| Formula | Space group | Case | Method | Calculated smallest direct gap [eV] | lab value |
|---|---|---|---|---|---|
| ZrTiO4 | Pmn21 | (100) surface, 3.9 Å film | DFT (PBE) | 4.217 | bulk ZrTiO4 (alloy, Pbcn): band gap = 3.65 eV (diffuse reflectance at room temperature) |
| In$_{2}$SeS | Pm | - | DFT-LDA | 0.383 | - |
| orthorhombic GeS | Pnma | two-dimensional crystal, 2 layers | DFT-LDA | 1.375 | bulk GeS (Pnma): smallest direct gap = 1.6 eV (single crystal, room-temperature absorption) |
| ScGaN2 | P3m1 | (11-20) surface, 6.7 Å film | HSE03 | 2.812 | - |
| RbCsGeF$_{6}$(1 1 0) surface | F-43m | 6.4 Å film | HSE06@PBE | 8.244 | - |
| BiSb3S3Te3 | Cm | sheet, 2 layers | DFT-LDA | 0.288 | - |
| Sn2S3Se | Cm | sheet, 3 layers | DFT-LDA | 0.926 | - |
| HgCdSSe(11-20) surface | P3m1 | 4.3 Å film | HSEsol | 2.657 | - |
| WMoTe4 | C2/m | - | PBE0@PBE | 2.066 | - |
| wurtzite GaN(10-10) surface | - | 13.8 Å film | DFT (PBE) | 1.762 | bulk GaN (P63mc): band gap = 3.3 eV (0 K, direct) |
| Zr$_{2}$S$_{2}$SeTe | Pm | - | r2SCAN+D3(BJ)-ATM | 0.362 | - |
| GaInSSe | P3m1 | two-dimensional crystal, 1 layer | HSE06@PBE | 2.126 | - |